- Hf2CN in P4/mmm, +2% biaxial strain in the (100) plane: PET-MAD-S 1.6 (machine-learned potential) volume 12.4 Å³ per atom
- AsFe$_2$I in P$\bar{6}$m2, #187: PET-OMat-S (machine-learned potential) volume 19.1 Å³ per atom
- Co$_2$Ni$_3$Si$_{10}$ in R$\bar{3}$m, #166, +0.5% uniaxial deformation along [0001]: GFN1-xTB (tight binding) volume 14.4 Å³ per atom
- InGa2Al3N6 in Cm, +1.2% biaxial strain in the (010) plane: PET-OMat-S (machine-learned potential) volume 12.0 Å³ per atom
- In$_4$N$_3$P in P$\bar{4}$3m, #215: DFT-LDA volume 17.2 Å³ per atom
- MoP in P6$_3$/mmc, #194, wurtzite starting geometry: PET-OMat-S (machine-learned potential) volume 17.7 Å³ per atom [expt.: MoP (P-6m2): volume 14.35 Å³/atom (diffraction)]
- N$_8$Sc$_3$V$_3$ in P$\bar{6}$, #174: GGA-PBE volume 14.7 Å³ per atom
- Mo in Im-3m, at 20 GPa: MEAM (force field) volume 14.6 Å³ per atom [expt.: Mo (Im-3m) at ambient pressure: volume 15.59 Å³/atom (diffraction)]
- C$_5$GeSi$_4$ in R3m, #160: GGA-PBEsol volume 11.0 Å³ per atom
- Y4AsO4Cl in P2/m, +1% uniaxial strain along [010]: MACE-MPA-0+D3(BJ) (machine-learned potential) volume 17.2 Å³ per atom
- Ge2SbInTe5 in P3m1, -2.4% biaxial strain in the (0001) plane: rVV10 volume 30.7 Å³ per atom
- BrIMg in P3m1, #156, -0.8% uniaxial deformation along [11$\bar{2}$0]: PBE+D3(BJ) volume 29.8 Å³ per atom
- 8H-CSi in P6$_3$mc, #186, +0.75% uniaxial deformation along [11$\bar{2}$0]: GFN1-xTB (tight binding) volume 11.3 Å³ per atom [expt.: unstrained CSi (8-layer polytype, P63mc): volume 10.34 Å³/atom (diffraction)]
- C$_3$Ge$_2$Si$_3$Sn$_2$ in R3m, #160: GGA-PBE volume 16.9 Å³ per atom
- 2H-CuInO$_2$, (0001) biaxial strain, ε = -3.6%: r2SCAN+rVV10 volume 12.9 Å³ per atom [expt.: unstrained CuInO2 (R-3m): volume 13.60 Å³/atom (diffraction)]
- Cd$_2$SSe in P3m1, #156: GGA-PBEsol volume 26.3 Å³ per atom
- Se$_4$TiZr in P$\bar{4}$m2, #115, external pressure of 1 GPa: PET-OMAD-S (machine-learned potential) volume 21.7 Å³ per atom [expt.: Se4TiZr (P2/m) at ambient pressure: volume 23.13 Å³/atom (diffraction)]
- AsGaP$_2$Se$_6$ in R3, #146: rVV10 volume 26.2 Å³ per atom
- AuCu$_2$Sn in Amm2, #38, (001) biaxial strain, ε = -1%: PET-OMat-S (machine-learned potential) volume 16.4 Å³ per atom
- cubic LaTiO3 in Pm-3m, -1.2% biaxial strain in the (001) plane: GGA-PBEsol volume 11.8 Å³ per atom [expt.: unstrained LaTiO3 (Pm-3m): volume 12.05 Å³/atom (diffraction)]
- Co$_6$TaTi in P4/mmm, #123, -3% uniaxial deformation along [100]: GGA-PBEsol volume 11.2 Å³ per atom
- ZnHgSSe in Pmm2, -1.5% biaxial strain in the (001) plane: GGA-PBEsol volume 23.5 Å³ per atom
- NiSe in P4$_2$/mmc, #131: GGA-PBEsol volume 18.1 Å³ per atom [expt.: NiSe (P63/mmc): volume 15.55 Å³/atom (diffraction)]
- Cr$_3$GaP in Pm$\bar{3}$m, #221: GGA-PBEsol volume 15.1 Å³ per atom
- half-Heusler BiLuNi in F$\bar{4}$3m, #216: rev-vdW-DF2 volume 21.8 Å³ per atom
- S$_5$TaV in P2$_1$/m, #11: GGA-PBEsol volume 25.7 Å³ per atom
- BaSe$_6$SrTi$_2$ in P4/mmm, #123: GGA-PBE volume 25.8 Å³ per atom
- Bi$_3$Sb$_5$ in R3m, #160, (0001) biaxial strain, ε = +1.5%: GGA-PBEsol volume 32.3 Å³ per atom
- C$_2$Hf$_2$N$_3$Ti$_3$ in R3m, #160, (0001) biaxial strain, ε = +1.2%: GGA-PBE volume 11.0 Å³ per atom
- Ge$_2$HfSi$_6$W$_3$ in Cm, #8: PET-MAD-S 1.6 (machine-learned potential) volume 14.3 Å³ per atom
- Ag4Na4SeSTe2 in I4mm, no. 107, under biaxial strain of +1.2% in the (001) plane: GGA-PBEsol volume 22.8 Å³ per atom
- AlInN$_2$ in P3m1, #156, (10$\bar{1}$0) biaxial strain, ε = -1%: GGA-PBEsol volume 12.7 Å³ per atom